Simulation summary

The (100) surface of HfCoSi (I4/mmm) (9.2 Å film) was studied in r²SCAN+rVV10, where its average DOS within approximately ±0.2 eV of the Fermi level equals 0.691 states/eV per atom.

Nb substituting for V (4-fold site) in Sc2VO5 (I-4) (1 in 5) was studied in r²SCAN, where its lattice parameter a equals 7.790 Å, its c-axis length equals 14.60 Å, its avg. dopant–NN distance (4 neighbors) equals 1.854 Å and its ΔV/V (per-atom volumes) equals 0.788 %.

Within HSEsol, the (101) surface plane of AuGaSe2 (P4_2/m) (17.6 Å film) is found to have a computed minimum direct band gap of 3.009 eV.

A 2D form of Ca2SCl2 (R-3m) (1 layer) was studied in r²SCAN+D3(BJ), where its E_vac − E_CBM equals 3.2 eV.

Within N12, BaCuSn (C2/m) (remark: doubtful: it includes the strain energy of another functional's geometry) is found to have an E_f of -0.3 eV atom⁻¹.

The (100) surface of TaW5 (C2/m) (14.3 Å film) was studied in HSE12s, where its computed electronic band gap equals 0.0 eV.

A neutral Pt vacancy in Mo6PtAg (Pm-3) (32-atom cell) was studied in r²SCAN, where its average DOS within approximately ±0.4 eV of the Fermi level equals 0.863 states/eV per atom.

Within PBEsol, a neutral missing N atom (VN) (site 1 of 2) in TaWN (P31m) (27-atom cell) is found to have an average DOS within approximately ±0.4 eV of the Fermi level of 0.502 states/eV per atom.

Within vdW-DF3-opt1, the (010) surface of Zr2Ta3Si4 (P21/c) (10.2 Å film) (remark: doubtful: it includes the strain energy of another functional's geometry) is found to have an E_surf of 2.8 J/m^2.

A neutral missing Ni atom (VNi) in Co3Ni (P6_3/mmc) (24-atom cell, Co-rich) was studied in PBEsol, where its formation enthalpy equals 2.1 eV.

Within r²SCAN, Ti4CoSn (P4/mcc) is found to have a computed electronic band gap of 0.0 eV.

Within HSE06, Mg2Hg4Se5S (P1) is found to have a harmonic average of the effective mass of holes over crystal directions of 0.240 m₀ and a mixing enthalpy with respect to Cm MgHg2S3 and Cm MgHg2Se3 of 3.658 meV/atom.

Cd2Zn4S5Se (Pm) was studied in r²SCAN, where its lattice parameter a equals 6.895 Å, its b-axis lattice constant equals 3.940 Å and its c-axis length equals 9.658 Å.

Hf substituting for Y in YIrBi (P31m) (1 in 9) was studied in r²SCAN, where its substitutional energy equals 0.6 eV.

Sn3Ge5 (Cm) was studied in mBEEF, where its average DOS within approximately ±0.4 eV of the Fermi level equals 0.059 states/eV per atom.

Within r²SCAN, ScCrW4 (Cm) is found to have an average volume per atom of 16 Å^3/atom.

Within PBEsol, the (110) surface plane of TiTa2Te4 (C2/m) (3.5 Å film) is found to have an average DOS within approximately ±0.2 eV of the Fermi level of 1.139 states/eV per atom, a spin polarization near EF of 46.67 % and a highest spin magnetic moment among all atomic sites of 1.370 Bohr magnetons.

The (010) surface plane of MoNiB2 (P2_1/m) (7.6 Å film) was studied in HSE06, where its computed electronic band gap equals 0.0 eV.

Within HSE12, a slab model of the (100) surface of magnesium tin nitride (MgSnN2) (about 9 Å thick ({10-10} on the underlying hexagonal axes), with Pb for the outermost Sn) is found to have a computed electronic band gap of 0.8 eV.

The (10-10) surface plane of CdZn2S3 (P31m) (11.7 Å film) was studied in PET-OMAD-S (machine-learned potential), where its E_surf equals 0.4 J/m^2.

Within PBEsol, NbMoCr4 (F-43m) is found to have a computed electronic band gap of 0.0 eV.

The (010) surface plane of gallium orthotantalate (GaTaO4) (Pna2_1) (4.6 Å film) was studied in PBEsol, where its ionization potential (IP) equals 8.2 eV.

Within MACE-MPA-0 (machine-learned potential), a Mn-on-Fe substitution (MnFe) in FeIr5 (P4/mmm) (1 in 8) is found to have a substitutional energy of -0.4 eV.

Within r²SCAN, a neutral Ge-on-Ti antisite (next to 4 Ge and 1 Si) in Ti2V2GeSi (P4mm) (24-atom cell, from the pure elements) is found to have a formation enthalpy of 3.8 eV.

Within r²SCAN, cadmium carbodiimide (CdCN2) (R-3m) is found to have a lattice parameter a of 3.547 Å, a c-axis length of 14.55 Å, a D_calc of 4.790 g/cm^3, an average nearest-neighbor distance of 1.514 Å and a minimum interatomic distance of 1.228 Å. In experiments on it, a = 3.532, c = 14.555 Å (diffraction).

Within r²SCAN+rVV10, the (111) surface of Ni8N (Fm-3m) (12.3 Å film) is found to have an electron work function of 5.2 eV.

Within r²SCAN, the (110) surface of Fe2Pd3Au (P4/mmm) (7.7 Å film) is found to have an average DOS within approximately ±0.2 eV of the Fermi level of 0.648 states/eV per atom and a highest spin magnetic moment among all atomic sites of 3.438 Bohr magnetons.

Within vdW-DF-cx, a Pb-on-Sn substitution (PbSn) in La5Ir2Sn (Fmmm) (1 in 4) is found to have an average DOS within approximately ±0.4 eV of the Fermi level of 0.966 states/eV per atom.

Within PBEsol, SrVO3 (P2_1/m) is found to have a magnetic moment of 0.2 μB per atom.

Within HSE06, the (110) surface plane of Y6AsN2S2 (C2/m) (10.6 Å film) is found to have an average DOS within approximately ±0.2 eV of the Fermi level of 0.315 states/eV per atom.

Within PBEsol, the (10-10) surface plane of Sc3Ru3Ge2Si (P-62m) (6.0 Å film) is found to have an electron work function of 3.9 eV.

A neutral B-on-Mn antisite in Mg2MnIr5B2 (P4/mbm) (40-atom cell, from the pure elements) was studied in PBEsol (remark: not the ground state), where its formation enthalpy equals 0.4 eV.